DFT results

In the lab, LaMg2 (Fd-3m) shows a volume of 28.27 Å³/atom (diffraction). r2SCAN gives C15 LaMg2 (space group Fd-3m) a mean atomic volume of 28.2 Å3/atom.

r2SCAN gives YCoSb₂ (space group C2/c, no. 15) (spin-unpolarized) a mean atomic volume of 22.4 Å3/atom.

r2SCAN gives Cs₃CaH₅ (space group P4/mmm, no. 123) a mean atomic volume of 25.5 Å3/atom.

r2SCAN+rVV10 predicts that MgCd₃Cl₈ (space group R3̄m, no. 166) has a mean atomic volume of 24.1 Å3/atom.

rev-vdW-DF2 gives Cs₂PtTe₂ (space group Immm, no. 71) a mean atomic volume of 37.6 Å3/atom.

r2SCAN+rVV10 predicts that BeAlB (space group F4̄3m, no. 216) has a mean atomic volume of 10.1 Å3/atom.

r2SCAN gives BaPt2As2 (space group P4/nmm) a mean atomic volume of 21.1 Å3/atom.

r2SCAN predicts that Na₂ThAs₂ (space group Pnma, no. 62) has a mean atomic volume of 25.8 Å3/atom.

r2SCAN predicts that YScGeI (space group P3m1) has a mean atomic volume of 27.9 Å3/atom.

r2SCAN predicts that Mg₃Pt₄Hg (space group P4/mmm, no. 123) has a mean atomic volume of 16.0 Å3/atom.

r2SCAN gives Ce3Ta2N6 (space group I4/mmm) a mean atomic volume of 14.6 Å3/atom.

r2SCAN predicts that Zr₂CuSbP₂ (space group R3m, no. 160) has a mean atomic volume of 19.8 Å3/atom.

PBE predicts that Sc3Si2 (space group P4/mbm) has a mean atomic volume of 19.4 Å3/atom.

r2SCAN+U predicts that NaNi₂MnO₆ (space group R3, no. 146) has a mean atomic volume of 9.7 Å3/atom.

r2SCAN+rVV10 gives RbI₄ (space group P2₁/c, no. 14) (spin-unpolarized) a mean atomic volume of 46.6 Å3/atom.

r2SCAN+rVV10 predicts that Ag4TiTe4 (space group P-43m) has a mean atomic volume of 28.7 Å3/atom.

r2SCAN+rVV10 predicts that MgInAlO₄ (space group P2/m, no. 10) has a mean atomic volume of 11.0 Å3/atom.

r2SCAN gives ScNi3H (space group Pm-3m) a mean atomic volume of 10.2 Å3/atom.

r2SCAN+rVV10 gives Ce2N2Te (space group C2/m) a mean atomic volume of 20.4 Å3/atom.

r2SCAN+rVV10 gives LiSO3Cl (space group C2/m) a mean atomic volume of 16.0 Å3/atom.

r2SCAN predicts that CaRhGe (space group Pnma, no. 62) has a mean atomic volume of 18.9 Å3/atom.

r2SCAN gives sodium trisilicate (space group C2/c, no. 15) a mean atomic volume of 10.1 Å3/atom.

r2SCAN gives Ra₂ThO₄ (space group Pbam, no. 55) a mean atomic volume of 20.5 Å3/atom.

r2SCAN+rVV10 predicts that AgGaTeS (space group Cc, no. 9) has a mean atomic volume of 25.3 Å3/atom.